Simulation summary

Compound	Space group	Case	Theory	Remark	Result	experimental value
CuInSTe	Cc	(010) surface, film thickness 12.4 Å	PBEsol	-	calculated smallest valence-to-conduction band gap at the same k-point 0.667 eV	-
Ba2CaWO6	Fm-3m	-	LDA	-	calculated smallest valence-to-conduction band gap at the same k-point 2.782 eV	Ba2CaWO6 (I4/m): band gap = 3.6 eV (powder, diffuse reflectance)
Cd4MgSe2Te3	Cm	(010) surface, film thickness 8.9 Å	TM	-	calculated smallest valence-to-conduction band gap at the same k-point 1.776 eV	-
InSbSe3	P3m1	free-standing 2D crystal, layer count 2	HSE06+D3	-	calculated smallest valence-to-conduction band gap at the same k-point 1.219 eV	bulk InSbSe3 (Pnma): band gap = 0.92 eV (optical measurement)
Cu2O3	Fdd2	(010) surface, film thickness 11.9 Å	HISS	-	calculated smallest valence-to-conduction band gap at the same k-point 2.165 eV	-
Al2AsP	R-3m	(11-20) surface, film thickness 7.2 Å	r2SCAN+D4	doubtful: the gap is so narrow that the bands may be crossed or inverted	calculated smallest valence-to-conduction band gap at the same k-point 0.577 eV	-
AsSb2Se2	C2/m	-	HSE06+D3	-	calculated smallest valence-to-conduction band gap at the same k-point 0.529 eV	-
Cd3Mg2S4Se	R3m	(11-20) surface, film thickness 6.2 Å	HSE12s	-	calculated smallest valence-to-conduction band gap at the same k-point 3.127 eV	-
K2PbSnAs2	P3m1	(11-20) surface, 6.3 Å film	HISS+SOC	-	calculated smallest valence-to-conduction band gap at the same k-point 0.930 eV	-
tetragonal NbO4Y	-	(101) surface, film thickness 9.3 Å	HSE06	doubtful: the cells may differ in a second way, such as a distortion that only some of them made, so their differences needn't come from the stated change	calculated smallest valence-to-conduction band gap at the same k-point 5.415 eV	bulk NbO4Y (C2/c): optical gap = 4.3 eV (luminescence excitation spectrum)
Ga6SSe3Te2	Cm	free-standing 2D crystal, layer count 2	revTPSS	-	calculated smallest valence-to-conduction band gap at the same k-point 1.669 eV	-
BaYCuSe3	P21/m	(010) surface, 8.2 Å film	HISS	-	calculated smallest valence-to-conduction band gap at the same k-point 2.952 eV	-
Bi4MgSr2Zn	I-4m2	-	HSE06	doubtful: the gap is so narrow that the bands may be crossed or inverted	calculated smallest valence-to-conduction band gap at the same k-point 0.554 eV	-
Al2AsIn3P4	Imm2	(100) surface, film thickness 8.1 Å	HSE12	-	calculated smallest valence-to-conduction band gap at the same k-point 2.568 eV	-
Rb2TiCl4Br2	I4/mmm	(100) surface, 14.3 Å film	r2SCAN+D3(BJ)-ATM	-	calculated smallest valence-to-conduction band gap at the same k-point 2.098 eV	-
In4GaAs3Sb2	Cm	(010) surface, 4.4 Å film	N12-SX	-	calculated smallest valence-to-conduction band gap at the same k-point 2.177 eV	-
okayamalite (B2Ca2O7Si)	-	(100) surface, film thickness 10.6 Å	LDA	-	calculated smallest valence-to-conduction band gap at the same k-point 4.796 eV	-
LaHBr2	P63/mmc	sheet, 1 layer	EV93	-	calculated smallest valence-to-conduction band gap at the same k-point 4.009 eV	-
BiBr6Rh	C2	free-standing 2D crystal, layer count 3	HISS	-	calculated smallest valence-to-conduction band gap at the same k-point 3.144 eV; hole effective mass (harmonic mean over directions) 5.036 m₀	-
B5P2AsSb2	C2	-	r²SCAN	-	calculated smallest valence-to-conduction band gap at the same k-point 1.996 eV	-
GeSi5	P21/m	-	HSE03	-	calculated smallest valence-to-conduction band gap at the same k-point 1.102 eV	-
AgCl	R3m	-	r²SCAN	-	calculated smallest valence-to-conduction band gap at the same k-point 1.635 eV	AgCl (phase not stated): smallest direct gap = 5.46 eV (4.2 K, exciton peak plus binding energy, optical absorption)
GeBi2Se4	R3m	sheet, 1 layer	GW (G0W0@r2SCAN)	-	calculated smallest valence-to-conduction band gap at the same k-point 0.984 eV	-
Pb2SeTe	Pmn2_1	-	GW (G0W0@r2SCAN)	-	calculated smallest valence-to-conduction band gap at the same k-point 0.979 eV	PbSe0.5Te0.5 (alloy, Fm-3m): band gap = 0.3 eV (300 K, optical gap)
Mg2SeTe	R-3m	-	PBEsol+D4	-	calculated smallest valence-to-conduction band gap at the same k-point 1.389 eV	-
BiKO2	C2/c	(100) surface, film thickness 9.6 Å	LDA	-	calculated smallest valence-to-conduction band gap at the same k-point 1.891 eV	-
CaS3Sn2	I4/mmm	(110) surface, film thickness 8.6 Å	r2SCAN+SOC	-	calculated smallest valence-to-conduction band gap at the same k-point 0.821 eV	-
YBiV2O8	I-4m2	(100) surface, 3.6 Å film	SOGGA	-	calculated smallest valence-to-conduction band gap at the same k-point 3.384 eV	bulk Bi0.5Y0.5VO4 (alloy, I41/amd): band gap = 2.7 eV (diffuse reflectance onset)
dehydroxylated pyrophyllite (Al2Si4O11)	P-1	sheet, 1 layer	HSE06+D3	-	calculated smallest valence-to-conduction band gap at the same k-point 6.287 eV	-
ClHOSr	P6_3mc	-	AM05	-	calculated smallest valence-to-conduction band gap at the same k-point 5.195 eV	-
Ba2FN	R-3m	(10-10) surface, film thickness 3.4 Å	HSE06	-	calculated smallest valence-to-conduction band gap at the same k-point 0.944 eV	-
BiISr2	-	(11-20) slab, ~10 Å thick, indexed on the ordered crystal's axes	HSE03	-	calculated smallest valence-to-conduction band gap at the same k-point 1.131 eV	-